First-principles data

Crystal	Space group	System	Functional	Remark	Result	measured
pyrochlore KOs₂O₆	-	-	B3LYP	-	average volume per atom 15 Å^3/atom	volume = 14.25 Å³/atom (diffraction)
potassium cyanide	Pmmn, no. 59	-	HSEsol, Reuss's bound, as under hydrostatic pressure	-	bulk modulus B 17 GPa	KCN (NaCl type, Fm-3m): bulk modulus = 14.3 GPa
black orthorhombic caesium lead iodide	-	-	GGA-PBEsol	-	average volume per atom 46 Å^3/atom	volume = 47.46 Å³/atom (295 K, diffraction)
B2 cobalt aluminide	-	-	OFR2	-	E_form -0.6 eV atom⁻¹	formation enthalpy = -26.4 kcal/mol (298 K)
FeSi-type osmium monosilicide	P2₁3, no. 198	geometry: r2SCAN	HSE06 with spin-orbit coupling	-	calculated smallest valence-to-conduction band separation at the same k-point 0.82 eV	band gap = 0.34 eV (cubic)
Tl₆SI₄	P4/mnc, no. 128	-	GGA-PBE	-	E_form -0.6 eV atom⁻¹	formation enthalpy = -595.1 kJ/mol (298 K, EMF)
cubic cobalt monoxide	Fm-3m, no. 225	-	rev-vdW-DF2	the mean of the levels into which its lower symmetry splits it; the same as its TO mode, since it is a metal in this method	zone-centre longitudinal optic mode frequency 360 1/cm	zone-centre LO phonon = 520 cm⁻¹ (rock-salt, neutron scattering)
K₂CuGa₃Se₆	C2/c, no. 15	-	PBE0	-	average volume per atom 27 Å^3/atom	volume = 26.18 Å³/atom (293 K, diffraction)